Na2BiNbO6 (R3) / DFT (PBEsol) / volume: 12 Å³ per atom
trigonal AlGaIn2SSe3 (P3m1), +1.6% strain applied along the [1-100] axis / PET-MAD-S 1.6+D3(BJ) (machine-learned potential) / volume: 26 Å³ per atom
orthorhombic GeMo2Si3 (Aem2) / DFT-LDA / volume: 13 Å³ per atom
trigonal HgS4Zn3 (P3m1), (10-10) plane strained biaxially by -1% / MACE-MPA-0 (machine-learned potential) / volume: 22 Å³ per atom
monoclinic InMg2O6V (Cc), (001) plane strained biaxially by +3% / r2SCAN meta-GGA / volume: 12 Å³ per atom
hexagonal-diamond germanium / SCAN / volume: 23 Å³ per atom [experimental value: Ge (Fd-3m): volume = 22.64 Å³/atom (298 K, diffraction)]
trigonal C6GeSi5 (P31m), (10-10) plane strained biaxially by +1% / GFN1-xTB (tight binding) / volume: 12 Å³ per atom
Mo4S3Se3Te2 (Pm), -2% biaxial strain in the (001) plane / PET-MAD-S 1.6+D3(BJ) (machine-learned potential) / volume: 20 Å³ per atom
CuPTe2 (R-3m) / WC / volume: 21 Å³ per atom
HfNb3N4 (R-3m), at 4 GPa / DFT (PBEsol) / volume: 11 Å³ per atom
Pt4GeSi3 (Pm) / DFT-LDA / volume: 15 Å³ per atom
orthorhombic silicon dioxide (Pccn), (100) plane strained biaxially by +1.6% / non-SCC DFTB (tight binding) / volume: 13 Å³ per atom [experimental value: unstrained SiO2 (P3121): volume = 12.56 Å³/atom (diffraction)]
cubic ruthenium ditelluride (Pa-3), (001) plane strained biaxially by +3% / DFT (PBE) / volume: 24 Å³ per atom [experimental value: unstrained RuTe2 (Pa-3): volume = 21.75 Å³/atom (diffraction)]
hexagonal B2NP (P-6m2), at 4 gigapascals / PBE+D3(BJ) / volume: 12 Å³ per atom
rhombohedral LFP (R-3), (0001) plane strained biaxially by +4.5% / PET-OMat-S (machine-learned potential) (remark: not the ground state) / volume: 13 Å³ per atom [experimental value: unstrained LiFePO4 (Pnma): volume = 10.39 Å³/atom (293 K, diffraction)]
tetragonal Ba3O9Ti2Zr (P4mm), +3% strain applied along the [100] axis / DFT (PBEsol) / volume: 14 Å³ per atom
orthorhombic BaCaHfO6Zr (Pmmm) / PET-MAD-S 1.6 (machine-learned potential) / volume: 14 Å³ per atom
CsCdI3 (Pm-3m) / SevenNet-0 (machine-learned potential) / volume: 44 Å³ per atom
L12 Al3Lu, (001) plane strained biaxially by +1% / PET-OMAD-S (machine-learned potential) / volume: 18 Å³ per atom
cinnabar-type mercury(II) oxide (P3_121) / PBE+D3(BJ) / volume: 17 Å³ per atom [experimental value: HgO (Imm2): volume = 16.13 Å³/atom (diffraction)]
monoclinic Ag2CuSn (P2_1/m), (001) plane strained biaxially by +1% / r2SCAN meta-GGA / volume: 17 Å³ per atom
antiperovskite AlNTi3 / DFT (PBEsol) / volume: 14 Å³ per atom
zincblende hafnium monocarbide / PET-OMat-S (machine-learned potential) / volume: 16 Å³ per atom
monoclinic Al5Co2IrMnPt (Pm) / DFT (PBEsol) / volume: 12 Å³ per atom
Ag2Pb (P6/mmm) / PBE+D3(BJ) / volume: 21 Å³ per atom
10H-zinc sulphide (P6_3mc), -1.5% strain applied along the [11-20] axis / Stillinger-Weber (force field) / volume: 20 Å³ per atom [experimental value: unstrained ZnS (10-layer polytype, P63mc): volume = 19.76 Å³/atom (diffraction)]
monoclinic O8SiTi3 (C2/m) / PET-OMat-S (machine-learned potential) / volume: 10 Å³ per atom
monoclinic C3Ta2W (C2/m), at 15 gigapascals / r2SCAN meta-GGA / volume: 10 Å³ per atom
cubic Cs2CuF6 (Fm-3m), -3% strain applied along the [111] axis / MACE-MPA-0 (machine-learned potential) / volume: 23 Å³ per atom [experimental value: unstrained Cs2CuF6 (Fm-3m): volume = 19.41 Å³/atom (diffraction)]
orthorhombic Mo3ReS8 (Imm2) / r2SCAN+rVV10 / volume: 18 Å³ per atom
SrZnNF (P4/nmm) / DFT (PBEsol) / volume: 14 Å³ per atom
Cu3AsSe4 (I-42m), -0.75% biaxial strain in the (100) plane / DFT (PBE) / volume: 22 Å³ per atom